Computed values

CuGeSb₂S₅ (P3m1, no. 156)
functional: revPBE
N(E) within ~0.2 eV of EF: 0.474 states/eV per atom

L10 NiFe (P4/mmm, no. 123), +2.4% isotropic strain within the (001) plane
functional: MACE-MPA-0 (machine-learned potential)
cell volume per atom: 12 Å³/atom
expt.: unstrained NiFe (P4/mmm): volume 11.49 Å³/atom (diffraction)

GeSSe, sheet
functional: r2SCAN meta-GGA
remark: doubtful
E_vac − E_CBM: 5.6 eV

GeSb2SeTe3, sheet
functional: PBE0@PBE
remark: doubtful
E_vac − E_CBM: 4.5 eV

ZrSe₂, isolated sheet
functional: DFT-LDA
mean 2D Young's modulus: 70.69 N/m

Cu₂TeSe (P6̄m2, no. 187)
functional: SevenNet-l3i5 (machine-learned potential)
enthalpy of formation: -0.1 eV/atom

Pb2Zn2SSe3 (Pm)
functional: DFT (PBE)
enthalpy of formation: -0.5 eV/atom

Y2ScInN4 (P4mm)
functional: DFT (PBEsol)
enthalpy of formation: -1.4 eV/atom

Li2TaNbO6 (R-3)
functional: MACE-MPA-0 (machine-learned potential)
remark: without LO-TO splitting
highest phonon wavenumber at q = 0 (without LO–TO splitting): 883 1/cm

Bi₂WO₆ (Aea2, no. 41)
functional: DFT-LDA
remark: doubtful: it includes the strain energy of another functional's geometry
enthalpy of formation: -2.0 eV/atom
expt.: Bi2WO6 (Pca21): formation enthalpy -1441 kJ/mol, or -1.659 eV/atom (oxide-melt solution calorimetry)

CoCuAl₂ (Pmc2₁, no. 26)
functional: PET-OMat-S (machine-learned potential)
bulk modulus K: 131 GPa

ZnO (P42/mnm)
functional: DFT-LDA
remark: doubtful: it includes the strain energy of another functional's geometry
energy relative to wurtzite: 36.59 meV/atom

Y₂O₃ (R3̄c, no. 167), -0.8% isotropic strain within the (112̄0) plane
functional: PET-OMat-S (machine-learned potential)
cell volume per atom: 15 Å³/atom
expt.: unstrained Y2O3 (Ia-3): volume 14.87 Å³/atom (diffraction)

HfTiMo₂CN₃ (P3m1, no. 156), under uniaxial strain of +3.6% in the [11̄00] direction, other dimensions fixed
functional: PET-OMAD-S (machine-learned potential)
E(ε) − E(0): 18.42 meV/atom
uniaxial stress (+ tensile, − compressive): 15.47 GPa

Mo₄Se₃Te₅ (Pm, no. 6), under 2 GPa pressure
functional: DFT-LDA
remark: doubtful: the average over energy may be far from the value at the Fermi level itself, and can even change the other way
N(E) within ~0.4 eV of EF: 0.345 states/eV per atom

Mg₂MnFe₂O₅ (P1, no. 1)
functional: PBE+U
largest single-site spin moment (m_max): 4.570 μ_B

Heusler ZrCo₂Sn
functional: MACE-MPA-0 (machine-learned potential)
bulk modulus K: 154 GPa

Y₂GaSn₂As (Amm2, no. 38)
functional: DFT-LDA
remark: doubtful: it includes the strain energy of another functional's geometry
enthalpy of formation: -0.7 eV/atom

Sn₂Ge₃Se₅ (C2/m, no. 12), +2% isotropic strain within the (001) plane
functional: PET-OMAD-S (machine-learned potential)
E(ε) − E(0): 5.786 meV/atom
average in-plane stress (tensile positive): 1.948 GPa

BaSrF4 (R-3m)
functional: optB88-vdW
cell volume per atom: 18 Å³/atom

ScFe₅ (P6/mmm, no. 191)
functional: MACE-MPA-0 (machine-learned potential)
bulk modulus K: 124 GPa

ZrTi (Pm-3m), at 10 GPa
functional: PET-OMat-S (machine-learned potential)
remark: without LO-TO splitting
highest phonon wavenumber at q = 0 (without LO–TO splitting): 234 1/cm

cadmoselite (CdSe)
functional: HSE06 hybrid DFT
theoretical min. direct gap: 1.157 eV
expt.: band gap 1.75 eV (n-type)

Bi₂Sb₄Se₆Te₃, isolated sheet, under an in-plane biaxial strain of -1.2%
functional: HSE06@PBE
E_vac − E_CBM: 4.5 eV